Relaxed structures from a DFT study of Ag on Be's site in BeO (P63mc)

They can include metastable forms and reference structures, such as a clean host or a free molecule. Learned potentials proposed many of the starting structures, and made any amorphous part.

A periodic cell (1 Ag, 111 Be and 112 O atoms, charge -2, atomic moments summing to 0.6 μB), relaxed in r2SCAN:
224
Lattice="-1.3454 11.6517 -4.3705 -9.4179 6.991 4.3705 9.4179 -2.3303 8.741" pbc="T T T"
O -1.345 8.543 -2.718
O -2.707 10.856 -2.701
O 0.021 10.853 -2.701
O -4.062 13.203 -2.703
Be -1.343 10.112 -2.185
Be -2.717 12.415 -2.12
O -0.002 3.557 -0.723
O -1.394 5.524 -0.526
O -2.701 7.792 -0.531
O 0.004 7.787 -0.53
O -4.056 10.079 -0.526
O -1.345 10.104 -0.521
O 1.367 10.079 -0.523
O -5.408 12.423 -0.526
O -6.713 14.737 -0.531
O -2.802 12.364 -0.434
Be -1.339 3.923 -0.01
Be -2.707 6.245 0.008
Be 0.002 6.227 -0.005
Be -4.046 8.546 0.005
Be 1.36 8.543 0.004
Be -1.345 8.555 0.001
Be -5.384 10.875 0
Be -2.711 10.856 0.032
Be 0.022 10.857 0.03
Be -6.731 13.197 0.005
Be -4.062 13.197 0.033
Be -8.057 15.507 0.007
Ag 0.01 1.554 0.107
O -6.69 8.569 1.595
O -8.035 10.897 1.596
O -1.344 13.204 1.64
O -4.038 3.886 1.655
O -1.352 3.914 1.67
O 1.356 3.914 1.672
O -5.385 6.215 1.658
O -2.701 6.232 1.662
O 0.003 6.226 1.657
O 2.707 6.23 1.665
O -4.029 8.548 1.653
O -1.34 8.546 1.656
O 1.353 8.546 1.658
O 4.045 8.554 1.658
O -5.369 10.885 1.65
O -2.69 10.857 1.678
O 0.001 10.857 1.677
O 2.684 10.88 1.653
O -9.419 13.205 1.655
O -6.723 13.211 1.655
O -4.051 13.216 1.677
O -8.063 15.518 1.661
O -5.382 15.54 1.651
Be 1.366 0.765 2.238
Be -2.677 3.103 2.187
Be 0.001 3.138 2.248
Be 2.68 3.099 2.186
Be -4.036 5.44 2.19
Be 1.354 5.45 2.192
Be 4.039 5.432 2.188
Be -1.349 5.45 2.19
Be -5.378 7.774 2.202
Be -2.69 7.777 2.191
Be 0.005 7.771 2.185
Be 2.702 7.776 2.194
Be -6.724 10.101 2.17
Be -4.037 10.099 2.196
Be -1.345 10.097 2.197
Be 1.346 10.101 2.195
Be 4.037 10.111 2.199
Be -8.066 12.431 2.202
Be -5.381 12.431 2.197
Be -2.674 12.439 2.159
Be -0.014 12.439 2.159
Be -9.417 14.761 2.19
Be -6.72 14.758 2.194
Be -4.039 14.763 2.194
Be -8.066 17.08 2.191
O -0.006 1.557 2.357
O -7.675 7.538 3.638
O 6.346 9.88 3.648
O 4.069 0.775 3.845
O -2.685 3.106 3.849
O 2.689 3.101 3.849
O 5.385 3.106 3.837
O -6.679 5.35 3.844
O -4.02 5.431 3.838
O 4.027 5.415 3.839
O -1.352 5.469 3.844
O 1.358 5.467 3.848
O 5.34 7.686 3.841
O -5.284 7.771 3.845
O -2.665 7.781 3.841
O 0.006 7.776 3.838
O 2.685 7.771 3.841
O -6.714 10.108 3.818
O -4.028 10.108 3.844
O -1.347 10.1 3.846
O 1.324 10.102 3.843
O 3.944 10.107 3.844
O -5.371 12.433 3.844
O -2.687 12.431 3.833
O 0 12.431 3.834
O -8.021 12.514 3.848
O -6.702 14.777 3.845
O -4.04 14.759 3.835
O 1.456 0.713 3.933
O 0.002 3.237 3.936
Be 0.002 1.553 4.136
Be 4.043 -0.776 4.374
Be 2.717 1.543 4.401
Be 5.393 1.554 4.373
Be -4.028 3.879 4.37
Be -1.35 3.915 4.399
Be 1.354 3.912 4.401
Be 4.03 3.872 4.37
Be -8.04 6.204 4.359
Be -5.374 6.21 4.363
Be -2.688 6.227 4.37
Be 0.003 6.221 4.37
Be 2.697 6.222 4.371
Be 5.372 6.187 4.373
Be -6.705 8.525 4.36
Be -1.333 8.55 4.373
Be 4.038 8.548 4.362
Be 6.701 8.536 4.358
Be -4.007 8.553 4.376
Be 1.347 8.551 4.37
Be -8.08 10.908 4.361
Be -5.387 10.873 4.369
Be -2.691 10.885 4.367
Be -0.007 10.883 4.367
Be 2.663 10.88 4.38
Be 5.359 10.856 4.358
Be -6.704 13.231 4.382
Be -4.028 13.205 4.369
Be -1.343 13.208 4.356
Be -5.367 15.549 4.378
O 6.696 -0.749 5.968
O 2.707 1.561 6.046
O 5.377 1.565 6.022
O -1.36 3.899 6.043
O 1.366 3.898 6.044
O 4.039 3.884 6.02
O 6.722 3.892 6.019
O -5.374 6.212 6.024
O -2.689 6.223 6.021
O 0.004 6.22 6.021
O 2.696 6.218 6.021
O 5.376 6.202 6.025
O -6.697 8.538 6.041
O 1.346 8.548 6.018
O 4.035 8.546 6.019
O -4.019 8.553 6.026
O -1.337 8.551 6.02
O -5.38 10.873 6.023
O -2.691 10.876 6.02
O -0.004 10.878 6.018
O 2.676 10.877 6.03
O -4.035 13.195 6.018
O -1.345 13.191 6.012
O 1.348 13.195 6.019
O -2.686 15.496 5.965
Be 6.731 0.782 6.542
Be 0.002 3.089 6.519
Be -2.686 7.775 6.55
Be 2.697 7.773 6.545
Be -1.343 14.756 6.536
Be 4.04 0.781 6.567
Be 2.699 3.108 6.564
Be 5.383 3.112 6.56
Be 8.067 3.111 6.57
Be -4.036 5.44 6.551
Be -1.344 5.443 6.561
Be 1.35 5.442 6.563
Be 4.039 5.432 6.555
Be 6.726 5.443 6.559
Be -5.369 7.769 6.56
Be 0.004 7.77 6.555
Be 5.378 7.761 6.559
Be -4.037 10.1 6.556
Be -1.346 10.106 6.551
Be 1.339 10.104 6.555
Be 4.029 10.1 6.56
Be -2.688 12.429 6.555
Be 0 12.43 6.556
Be 2.693 12.427 6.559
Be -4.027 14.753 6.566
O 4.031 0.783 8.215
O 6.715 0.79 8.191
O 0.001 3.101 8.177
O 2.696 3.107 8.205
O 5.373 3.118 8.212
O -4.031 5.44 8.196
O -1.343 5.445 8.2
O 1.347 5.444 8.202
O 4.036 5.43 8.199
O -2.686 7.776 8.184
O 0.004 7.772 8.196
O 2.694 7.773 8.181
O -1.347 10.103 8.195
O 1.337 10.104 8.197
O -2.689 12.417 8.206
O 0.001 12.415 8.209
O -1.343 14.741 8.186
Be 2.689 1.556 8.74
Be 5.387 1.556 8.741
Be -1.338 3.874 8.718
Be 1.34 3.873 8.718
Be 4.03 3.885 8.749
Be -2.694 6.227 8.724
Be 2.7 6.224 8.724
Be -1.351 8.551 8.723
Be 1.357 8.551 8.723
Be -2.689 10.875 8.743
Be -0.005 10.871 8.745
Be -1.343 13.21 8.737
Be 0.002 6.218 8.755
O 1.344 3.841 10.333
O -1.378 8.569 10.337
O 0.003 6.218 10.388
Be 2.687 3.101 10.94
Be -1.395 5.409 10.886
Be 1.402 5.405 10.884
Be 0.003 7.833 10.888

A periodic cell (1 Ag, 111 Be and 112 O atoms, atomic moments summing to 0.9 μB), relaxed in r2SCAN with forces of up to 0.11 eV/Å left:
224
Lattice="-1.3454 11.6517 -4.3705 -9.4179 6.991 4.3705 9.4179 -2.3303 8.741" pbc="T T T"
O -1.347 8.547 -2.722
O -2.699 10.87 -2.719
O 0.008 10.87 -2.72
O -4.043 13.2 -2.72
Be -1.346 10.1 -2.189
Be -2.734 12.403 -2.129
O 0 3.536 -0.637
O -1.391 5.529 -0.534
O -2.702 7.796 -0.536
O 0.001 7.794 -0.535
O -4.041 10.101 -0.535
O -1.347 10.107 -0.534
O 1.348 10.102 -0.535
O -5.38 12.422 -0.534
O -2.708 12.417 -0.497
O -6.707 14.734 -0.536
Ag 0.001 1.552 -0.103
Be -1.374 3.986 -0.008
Be 0.001 6.247 -0.007
Be -2.714 6.255 0.004
Be -4.04 8.555 0
Be -1.347 8.556 0
Be 1.352 8.554 0.001
Be -5.38 10.875 0.002
Be -2.695 10.867 0.015
Be 0.002 10.866 0.016
Be -6.72 13.195 0
Be -4.043 13.204 0.015
Be -1.345 13.204 0.014
Be -8.049 15.493 0.003
Be -5.371 15.527 -0.002
Be -9.343 17.79 -0.009
O -4.033 3.88 1.65
O 0.001 6.219 1.65
O -4.022 8.549 1.648
O -6.692 8.556 1.624
O -8.045 10.899 1.623
O 2.674 10.878 1.647
O -6.715 13.214 1.648
O -5.376 15.537 1.648
O -1.342 3.892 1.653
O 1.344 3.892 1.653
O -5.378 6.21 1.654
O -2.694 6.224 1.657
O 2.697 6.22 1.659
O -1.34 8.547 1.652
O 1.346 8.546 1.653
O 4.034 8.545 1.656
O -5.373 10.88 1.652
O -2.688 10.873 1.66
O -0.006 10.872 1.66
O -9.418 13.21 1.655
O -4.035 13.209 1.659
O -1.346 13.205 1.658
O -8.065 15.527 1.656
O 0 1.553 1.913
Be 1.389 0.75 2.241
Be -2.687 3.105 2.183
Be 2.688 3.102 2.183
Be 0.001 3.156 2.244
Be -4.029 5.434 2.187
Be -1.346 5.449 2.188
Be 1.348 5.448 2.189
Be 4.032 5.426 2.187
Be -5.351 7.767 2.188
Be -2.682 7.774 2.19
Be 0.002 7.77 2.186
Be 2.688 7.769 2.192
Be -6.719 10.102 2.178
Be -4.032 10.099 2.189
Be -1.347 10.096 2.194
Be 1.335 10.098 2.19
Be 4.006 10.099 2.188
Be -5.378 12.431 2.189
Be -2.69 12.428 2.19
Be -0.001 12.427 2.19
Be -8.057 12.455 2.188
Be -9.417 14.766 2.186
Be -6.717 14.763 2.189
Be -4.037 14.76 2.191
Be -8.062 17.081 2.186
O -7.703 7.553 3.732
O 6.358 9.882 3.732
O 4.04 0.777 3.836
O -2.68 3.1 3.838
O 2.683 3.097 3.839
O 5.378 3.103 3.836
O -6.67 5.349 3.837
O -4.012 5.424 3.836
O -1.34 5.438 3.84
O 1.342 5.436 3.841
O 4.018 5.408 3.838
O 5.326 7.681 3.835
O -5.278 7.762 3.837
O -2.659 7.768 3.841
O 0.002 7.763 3.838
O 2.671 7.756 3.841
O -6.73 10.096 3.831
O -4.028 10.101 3.839
O -1.351 10.097 3.843
O 1.315 10.095 3.84
O 3.934 10.094 3.836
O -5.375 12.431 3.838
O -2.688 12.428 3.838
O -0.003 12.428 3.839
O -8.025 12.522 3.838
O -6.71 14.785 3.839
O -4.038 14.757 3.835
O 1.363 0.764 3.873
O 0.001 3.127 3.878
Be 4.035 -0.774 4.37
Be 2.699 1.55 4.386
Be 5.381 1.553 4.371
Be -1.349 3.892 4.389
Be 1.351 3.89 4.389
Be 4.027 3.869 4.371
Be -5.353 6.197 4.362
Be -2.678 6.214 4.373
Be 0.001 6.214 4.377
Be 2.684 6.205 4.374
Be 5.359 6.172 4.372
Be -6.626 8.518 4.362
Be -3.99 8.547 4.375
Be -1.331 8.544 4.377
Be 1.336 8.542 4.375
Be 4.011 8.53 4.362
Be 6.655 8.467 4.362
Be 5.282 10.848 4.361
Be -5.377 10.875 4.367
Be -2.691 10.877 4.374
Be -0.013 10.875 4.374
Be 2.645 10.875 4.375
Be -8.044 10.977 4.362
Be -6.701 13.243 4.377
Be -4.032 13.201 4.371
Be -1.345 13.202 4.372
Be 1.344 13.203 4.37
Be -5.373 15.548 4.373
Be -2.691 15.522 4.362
O 6.693 -0.765 5.995
O 2.69 1.554 6.03
O 5.373 1.558 6.023
O -1.347 3.889 6.035
O 1.348 3.888 6.036
O 4.031 3.879 6.022
O 6.716 3.894 6.016
O -5.375 6.212 6.018
O -2.684 6.215 6.027
O 0.001 6.213 6.032
O 2.688 6.21 6.028
O 5.373 6.207 6.024
O -6.72 8.536 6.022
O -4.025 8.545 6.025
O -1.337 8.543 6.03
O 1.342 8.542 6.027
O 4.032 8.541 6.016
O -5.386 10.866 6.019
O -2.692 10.87 6.023
O -0.004 10.872 6.023
O 2.682 10.87 6.025
O -4.042 13.188 6.017
O -1.345 13.194 6.023
O 1.351 13.189 6.017
O -2.698 15.499 5.994
Be 6.719 0.782 6.548
Be -1.345 14.747 6.548
Be 4.032 0.777 6.559
Be 0 3.106 6.558
Be 2.692 3.105 6.561
Be 5.377 3.111 6.557
Be 8.057 3.134 6.557
Be -4.032 5.436 6.553
Be -1.342 5.44 6.568
Be 1.343 5.44 6.569
Be 4.033 5.43 6.557
Be 6.72 5.444 6.555
Be -5.368 7.764 6.556
Be -2.685 7.769 6.556
Be 0.002 7.763 6.567
Be 2.69 7.766 6.552
Be 5.371 7.759 6.556
Be -4.036 10.096 6.556
Be -1.346 10.098 6.556
Be 1.339 10.097 6.558
Be 4.026 10.092 6.556
Be -2.692 12.421 6.556
Be 0.002 12.421 6.557
Be 2.695 12.418 6.556
Be -4.051 14.731 6.557
O 4.03 0.778 8.209
O 6.729 0.776 8.202
O 0 3.101 8.201
O 2.692 3.105 8.206
O 5.375 3.113 8.209
O -4.036 5.443 8.2
O -1.339 5.442 8.229
O 1.34 5.441 8.23
O 4.037 5.435 8.204
O -2.693 7.771 8.199
O 0.001 7.76 8.229
O 2.696 7.77 8.197
O -1.347 10.099 8.203
O 1.344 10.099 8.204
O -2.694 12.418 8.206
O 0.001 12.417 8.209
O -1.344 14.759 8.202
Be 5.378 1.557 8.738
Be 1.346 3.869 8.734
Be 4.032 3.884 8.743
Be -2.702 6.223 8.733
Be 2.703 6.22 8.732
Be -1.355 8.551 8.732
Be 1.358 8.551 8.732
Be -2.694 10.872 8.739
Be -0.003 10.87 8.742
Be -1.346 13.198 8.737
Be 0.001 6.214 8.771
O 1.353 3.848 10.366
O -1.372 8.568 10.365
O 0 6.214 10.509
Be 2.706 3.08 10.929
Be -1.445 5.379 10.899
Be 1.446 5.379 10.9
Be 0.001 7.883 10.9

A periodic cell (1 Ag, 111 Be and 112 O atoms, charge +2, atomic moments summing to 0.9 μB), relaxed in r2SCAN with forces of up to 0.17 eV/Å left:
224
Lattice="-1.3454 11.6517 -4.3705 -9.4179 6.991 4.3705 9.4179 -2.3303 8.741" pbc="T T T"
O -1.346 8.55 -2.723
O -2.705 10.864 -2.715
O 0.012 10.865 -2.715
O -4.064 13.205 -2.704
Be -1.346 10.09 -2.171
Be -2.76 12.391 -2.141
O -0.001 3.468 -0.573
O -1.367 5.483 -0.537
O -2.693 7.779 -0.537
O 0 7.78 -0.534
O -4.04 10.098 -0.533
O -1.347 10.101 -0.534
O 1.347 10.097 -0.534
O -5.386 12.422 -0.53
O -2.701 12.423 -0.525
O -6.717 14.743 -0.534
Ag 0 1.441 -0.215
Be -1.437 3.974 0.044
Be -2.719 6.246 0.009
Be 0 6.246 0.006
Be 1.348 8.549 0.005
Be -4.033 8.55 -0.001
Be -1.345 8.55 0.004
Be -5.377 10.876 0.002
Be -2.692 10.866 0.011
Be 0 10.865 0.01
Be -6.724 13.199 0.001
Be -4.047 13.205 0.012
Be -1.346 13.196 0.01
Be -8.052 15.495 0.008
Be -5.378 15.529 0.004
Be -9.332 17.758 0.037
O -6.694 8.554 1.625
O -4.016 8.551 1.645
O -8.063 10.878 1.635
O -0.008 10.877 1.649
O 2.67 10.881 1.643
O -6.721 13.208 1.65
O -1.348 13.206 1.648
O -4.04 3.884 1.651
O -1.353 3.884 1.661
O 1.353 3.884 1.661
O -5.375 6.216 1.653
O -2.689 6.218 1.655
O 0.001 6.214 1.654
O 2.693 6.215 1.656
O -1.339 8.548 1.651
O 1.343 8.546 1.654
O 4.03 8.547 1.652
O -5.378 10.876 1.653
O -2.691 10.877 1.651
O -9.419 13.205 1.653
O -4.038 13.204 1.654
O -8.068 15.527 1.655
O -5.38 15.535 1.651
O -0.002 1.521 1.753
Be 1.413 0.74 2.23
Be -2.71 3.108 2.205
Be 2.71 3.108 2.205
Be 0 3.158 2.215
Be -4.029 5.436 2.188
Be 4.036 5.431 2.187
Be -1.346 5.455 2.199
Be 1.349 5.454 2.198
Be -5.326 7.767 2.18
Be -2.675 7.775 2.186
Be 0 7.775 2.187
Be 2.681 7.769 2.186
Be -6.708 10.104 2.177
Be -4.026 10.102 2.187
Be -1.347 10.102 2.187
Be 1.327 10.101 2.184
Be 3.979 10.097 2.18
Be -5.378 12.43 2.187
Be -2.691 12.428 2.187
Be -0.005 12.427 2.186
Be -8.06 12.457 2.175
Be -9.417 14.764 2.188
Be -6.72 14.76 2.189
Be -4.043 14.752 2.185
Be -8.05 17.073 2.197
O 1.353 0.771 3.845
O 4.042 0.778 3.84
O -2.69 3.102 3.841
O 0 3.102 3.836
O 2.69 3.102 3.841
O 5.382 3.109 3.838
O -6.676 5.382 3.832
O -4.013 5.426 3.835
O -1.336 5.434 3.846
O 1.341 5.433 3.846
O 4.025 5.42 3.836
O -7.658 7.609 3.799
O 5.331 7.713 3.831
O -5.269 7.765 3.835
O -2.658 7.767 3.836
O 0.002 7.762 3.844
O 2.669 7.758 3.836
O 6.31 9.939 3.8
O -6.721 10.097 3.84
O -4.025 10.106 3.838
O -1.351 10.101 3.836
O 1.309 10.1 3.835
O 3.921 10.096 3.834
O -5.377 12.433 3.838
O -2.689 12.434 3.836
O -0.008 12.433 3.836
O -8.05 12.475 3.834
O -6.72 14.769 3.839
O -4.036 14.761 3.835
Be 4.031 -0.774 4.37
Be 2.7 1.554 4.383
Be 5.379 1.561 4.371
Be -1.352 3.878 4.371
Be 1.352 3.877 4.371
Be 4.035 3.875 4.375
Be -5.335 6.201 4.373
Be -2.681 6.217 4.365
Be 0.002 6.215 4.367
Be 2.691 6.21 4.365
Be 5.362 6.174 4.376
Be 6.641 8.437 4.407
Be 1.336 8.549 4.363
Be 3.991 8.533 4.37
Be -6.544 8.561 4.413
Be -3.97 8.556 4.376
Be -1.334 8.553 4.364
Be -5.353 10.889 4.374
Be -2.684 10.884 4.371
Be -0.019 10.88 4.371
Be 2.621 10.883 4.376
Be 5.197 10.891 4.413
Be -7.983 10.966 4.414
Be -6.697 13.236 4.38
Be -4.03 13.205 4.367
Be -1.347 13.203 4.37
Be 1.334 13.206 4.367
Be -5.379 15.543 4.368
Be -2.692 15.516 4.357
O 6.692 -0.767 5.996
O 2.686 1.554 6.023
O 5.377 1.557 6.024
O -1.348 3.879 6.018
O 1.346 3.879 6.018
O 4.033 3.881 6.023
O 6.721 3.89 6.019
O -5.373 6.213 6.021
O -2.69 6.215 6.018
O 2.693 6.211 6.018
O 5.376 6.207 6.022
O -6.7 8.544 6.036
O 1.343 8.55 6.019
O 4.027 8.542 6.018
O -4.017 8.55 6.026
O -1.342 8.553 6.02
O -5.379 10.873 6.021
O -2.69 10.882 6.023
O -0.007 10.881 6.024
O 2.674 10.876 6.027
O -4.041 13.197 6.016
O -1.347 13.216 6.027
O 1.345 13.198 6.018
O -2.705 15.522 6.007
O 0.001 6.214 6.058
Be 6.706 0.784 6.547
Be 8.058 3.137 6.545
Be -1.377 5.418 6.512
Be 1.378 5.417 6.512
Be -0.001 7.808 6.512
Be 2.687 7.768 6.548
Be -4.067 14.728 6.547
Be -1.347 14.758 6.548
Be 4.025 0.779 6.555
Be -0.001 3.1 6.55
Be 2.695 3.1 6.556
Be 5.376 3.111 6.556
Be -4.035 5.432 6.554
Be 4.039 5.429 6.556
Be 6.724 5.441 6.556
Be -5.348 7.762 6.571
Be -2.685 7.773 6.552
Be 5.359 7.752 6.567
Be -4.028 10.103 6.559
Be -1.349 10.111 6.554
Be 1.334 10.107 6.557
Be 4.003 10.089 6.57
Be -2.692 12.429 6.555
Be -0.003 12.429 6.556
Be 2.687 12.423 6.558
O 4.021 0.783 8.207
O 6.718 0.775 8.211
O -0.001 3.109 8.202
O 2.687 3.11 8.206
O 5.376 3.112 8.21
O -4.037 5.441 8.202
O -1.347 5.439 8.209
O 1.346 5.439 8.209
O 4.037 5.438 8.204
O -2.691 7.772 8.201
O 0 7.766 8.211
O 2.691 7.769 8.199
O -1.347 10.098 8.207
O 1.341 10.096 8.208
O -2.689 12.433 8.209
O -0.001 12.431 8.21
O -1.345 14.807 8.212
Be -0.001 6.213 8.318
Be 5.35 1.568 8.744
Be 1.344 3.865 8.727
Be 4.032 3.887 8.739
Be -2.715 6.231 8.723
Be 2.714 6.228 8.724
Be -1.365 8.555 8.727
Be 1.364 8.554 8.726
Be -2.694 10.876 8.738
Be -0.004 10.875 8.739
Be -1.345 13.195 8.744
O 1.358 3.87 10.378
O -1.356 8.549 10.377
Be 2.719 3.076 10.918
Be -1.511 5.363 10.9
Be 1.509 5.363 10.899
O -0.001 6.181 10.868
Be -0.001 7.897 10.893

A periodic cell (1 Ag, 51 Be and 52 O atoms, charge +1), relaxed in r2SCAN with forces of up to 0.35 eV/Å left:
104
Lattice="6.7271 6.991 0 -2.6908 9.3213 0 4.0363 2.3303 8.741" pbc="T T T"
Be 5.273 6.127 0.025
Be 2.667 6.227 0
Be -1.259 8.454 0.021
Be 1.327 8.554 0.001
Be 3.87 8.598 0.031
Be 0.174 10.911 0.033
Be 2.746 10.907 0.001
Be 1.333 13.19 0.002
Be 4.025 13.232 0.001
O 1.35 3.878 1.648
O 0.003 6.212 1.642
O 5.358 6.208 1.649
O -1.333 8.54 1.641
O 5.386 10.879 1.64
O 4.032 13.22 1.649
O 4.033 3.881 1.66
O 2.691 6.219 1.654
O 1.339 8.554 1.65
O 4.015 8.555 1.658
O 0.022 10.88 1.664
O 2.706 10.891 1.656
O 6.725 8.487 1.775
Be 2.689 3.11 2.188
Be 1.344 5.44 2.178
Be 4.016 5.428 2.195
Be 5.329 7.745 2.224
Be 0.013 7.757 2.191
Be 2.674 7.769 2.196
Be -1.299 10.071 2.221
Be 1.367 10.099 2.194
Be 4.044 10.108 2.189
Be 6.725 10.124 2.173
Be 2.695 12.436 2.185
Be 5.387 12.434 2.175
Be 4.036 14.764 2.183
O 1.343 5.44 3.819
O 0.003 7.77 3.831
O 2.687 7.768 3.834
O 5.366 7.759 3.844
O 8.083 7.761 3.844
O 1.352 10.099 3.835
O 4.04 10.097 3.831
O 6.722 10.095 3.817
O 5.387 12.431 3.819
O 4.04 14.767 3.818
O 2.695 3.11 3.859
O 4.034 5.418 3.862
O 2.688 12.435 3.858
Be 1.324 3.899 4.342
Be 4.036 3.873 4.323
Be 4.061 13.219 4.34
Be 2.677 6.22 4.365
Be 5.39 6.21 4.371
Be 1.345 8.545 4.369
Be 4.028 8.543 4.373
Be 6.723 8.544 4.364
Be 0.005 10.861 4.361
Be 2.698 10.861 4.354
Be 5.377 10.881 4.356
Be 6.732 13.21 4.358
Be 5.386 15.528 4.369
O 2.679 6.231 5.997
O 5.403 6.219 5.998
O 4.037 8.538 6.015
O 9.398 8.531 6.006
O 1.34 8.565 6.018
O 6.725 8.554 6.011
O 2.703 10.86 6.002
O 5.37 10.886 6.005
O 8.029 10.896 5.98
O 4.081 13.221 5.978
O 6.743 13.222 6.007
O 5.383 15.532 6.012
O 4.037 3.841 6.209
Be 8.047 7.745 6.541
Be 1.341 10.108 6.538
Be 4.051 10.076 6.54
Be 6.688 10.104 6.543
Be 9.269 10.051 6.471
Be 2.841 12.379 6.469
Be 5.428 12.439 6.542
Be 8.075 12.448 6.541
Be 4.047 14.762 6.544
Be 6.731 14.77 6.548
Be 4.038 5.553 6.564
Be 2.68 7.789 6.553
Be 5.388 7.775 6.553
O 4.039 5.73 8.129
O 8.976 9.966 8.146
O 3.131 12.296 8.143
O 6.732 5.427 8.201
O 8.023 7.719 8.198
O 2.655 7.834 8.202
O 5.405 7.801 8.2
O 4.061 10.057 8.192
O 6.643 10.105 8.197
O 5.49 12.443 8.201
O 8.094 12.445 8.198
O 6.732 14.784 8.207
O 8.059 17.164 8.203
Ag 4.042 3.578 8.476
Be 5.392 6.26 8.731
Be 4.046 8.525 8.733
Be 9.422 13.27 8.729

The host's own cell (BeO), relaxed in HSE06 with the lattice held:
{"group": "P6_3mc", "cell": {"a": 2.691, "c": 4.371}, "sites": [["Be", "2b", "1/3", "2/3", 0.0001], ["O", "2b", "1/3", "2/3", 0.3779]]}

A periodic cell (1 Ag, 51 Be and 52 O atoms, charge +2, net moment 1 μB), relaxed in HSE06 with forces of up to 0.11 eV/Å left:
104
Lattice="6.7271 6.991 0 -2.6908 9.3213 0 4.0363 2.3303 8.741" pbc="T T T"
Be 1.44 3.959 0.04
Be 5.297 6.123 0.029
Be 0.004 6.205 0.006
Be -1.278 8.447 0.033
Be 1.323 8.546 0.005
Be 3.871 8.577 0.041
Be 0.17 10.88 0.037
Be 2.732 10.893 0.001
Be 5.299 10.976 0.041
Be 1.347 13.184 0.004
O 0.003 6.21 1.649
O 2.685 6.222 1.646
O 5.367 6.213 1.65
O 4.039 13.219 1.643
O 1.349 3.88 1.653
O 4.033 3.88 1.688
O -1.34 8.537 1.653
O 6.728 8.513 1.722
O 1.335 8.55 1.653
O 4.014 8.552 1.663
O 0.019 10.873 1.662
O 2.705 10.879 1.651
O 5.378 10.881 1.655
Be 2.669 3.085 2.171
Be 1.341 5.452 2.191
Be 4.018 5.465 2.159
Be 5.322 7.745 2.221
Be 0.009 7.759 2.2
Be 2.667 7.774 2.2
Be -1.292 10.06 2.224
Be 1.366 10.091 2.199
Be 4.034 10.1 2.205
Be 6.72 10.144 2.209
Be 2.728 12.414 2.153
Be 5.387 12.444 2.194
Be 4.039 14.761 2.192
O 2.691 3.108 3.841
O 1.344 5.439 3.825
O 4.033 5.433 3.836
O 0.001 7.768 3.837
O 2.684 7.767 3.837
O 5.374 7.762 3.838
O 8.079 7.765 3.841
O 1.349 10.1 3.838
O 4.035 10.098 3.838
O 6.725 10.098 3.827
O 2.695 12.431 3.834
O 5.384 12.431 3.829
O 4.038 14.762 3.826
Be 4.04 3.88 3.957
Be 1.327 3.901 4.359
Be 2.669 6.224 4.358
Be 5.399 6.213 4.361
Be 1.34 8.545 4.373
Be 4.027 8.545 4.371
Be 6.726 8.545 4.368
Be 0.006 10.859 4.37
Be 2.692 10.859 4.364
Be 5.372 10.881 4.369
Be 4.059 13.218 4.355
Be 6.728 13.212 4.368
Be 5.386 15.527 4.373
O 2.686 6.221 6
O 5.392 6.21 6.003
O 4.036 8.535 6.016
O 6.725 8.548 6.014
O 9.4 8.536 6.012
O 1.34 8.562 6.025
O 2.696 10.865 6.008
O 5.37 10.882 6.014
O 8.042 10.889 5.994
O 4.066 13.213 5.995
O 6.743 13.217 6.016
O 5.378 15.529 6.02
O 4.037 3.851 6.52
Be 4.035 5.561 6.511
Be 8.048 7.743 6.545
Be 2.676 7.794 6.542
Be 5.387 7.78 6.537
Be 9.256 10.03 6.531
Be 1.34 10.108 6.545
Be 4.048 10.075 6.544
Be 6.688 10.101 6.545
Be 2.854 12.353 6.535
Be 5.425 12.432 6.547
Be 8.069 12.439 6.543
Be 4.049 14.753 6.544
Be 6.73 14.766 6.551
O 6.729 5.419 8.217
O 4.036 5.797 8.16
O 8.025 7.717 8.21
O 2.663 7.818 8.201
O 5.388 7.781 8.197
O 9.015 9.958 8.172
O 4.053 10.051 8.199
O 6.644 10.096 8.2
O 3.091 12.274 8.172
O 5.484 12.433 8.204
O 8.099 12.434 8.207
O 6.732 14.776 8.215
O 8.058 17.153 8.21
Ag 4.035 3.761 8.509
Be 6.712 8.562 8.74
Be 8.057 15.571 8.739
